ordered Hf0.5Zr0.5S2 [P2/m, #10] (-2.4% equibiaxial strain in (001), other strain components zero) was studied in r2SCANh, where its theoretical energy band gap equals 1.47 eV.
Experimentally, RhBi (P63/mmc) has a band gap of 0 eV (B8_1, a metal, no gap). NiAs-type RhBi was studied in HISS, where its theoretical energy band gap equals 0.00 eV.
When ZrNiSn (F-43m) is measured, the band gap is 0.46 eV (activation of high-temperature resistivity). Within HSE06 hybrid DFT, ZrNiSn [P63mc] is found to have a theoretical energy band gap of 0.00 eV.
Within DFT-LDA, AgAl5 [P1, #1] is found to have a theoretical energy band gap of 0.00 eV.